Formula	Symmetry	Functional	Remark	Static dielectric constant	observed
ZrTiO4	Pnc2, #30	PBE	-	41	ZrTiO4 (ordered (low-temperature form)): static permittivity 39.7 (ceramic, at 8.5 GHz, 96% dense, slow cooled, cation-ordered)
Cs2Pt3S4	Fmmm, #69	PBEsol	-	10	-
ScInGa2O6	P-3m1, #164	PBEsol	-	18	-
InGaAl2N4	Pm, #6	PBE	-	11	-
Ag2AlGaTe4	I-4, #82	PBE	doubtful	13	-
GaSc2InO6	R3, #146	PBEsol	-	17	-
LaScAs2O8	I-4m2, #119	PBE	-	21	-
Al6As5P	P31m, #157	PBE	-	11	-
InGa2Al2P5	Imm2, #44	PBEsol	-	12	-
AlGaN2	Cm, #8	PBE	-	10	-
RbAg2I3	Cmcm, #63	PBEsol	-	9	-
Zn6SeSTe4	C222, #21	PBE	doubtful	12	-
lime (CaO)	-	PBEsol	-	15	static permittivity 11.1 (infrared dielectric response)
B6As	R-3m, #166	PBEsol	-	8	-
ScGa2In3N6	C2/m	PBEsol	-	55	-
GeSc2TiO6	R3, #146	LDA	-	38	-
ilmenite-type KSbO3	-	PBEsol	-	7	-
InGaAl3B3N8	Pm	PBEsol	-	14	-
thortveitite-type In2Si2O7	-	PBEsol	-	9	-
Al2InF9	P-3m1, #164	PBEsol	-	7	-
MgBe3O4	Cm, #8	PBE	-	9	-
AlInN2	R3m, #160	PBEsol	doubtful	11	-
Mg3ZnO4	Amm2, #38	PBE	-	7	-
vacancy-ordered double perovskite Rb2SnCl6	Fm-3m	PBEsol	-	8	-
CdGeCl6	R3, #146	PBE+D3(BJ)	-	7	-
SnGeS4	I41/a, #88	r2SCAN+D3(BJ)-ATM	-	9	-
ScInN2	P3m1	PBEsol	-	13	-
Sc2AlInO6	R3	PBE	-	17	-
InGaAl2O6	R3	PBE	-	14	-
PbSb2O6	P-31m, #162	PBE	-	17	-
minrecordite CaZnC2O6	-	r2SCAN	-	9	-
MgCd2SeTe2	P3m1	PBE	doubtful	11	-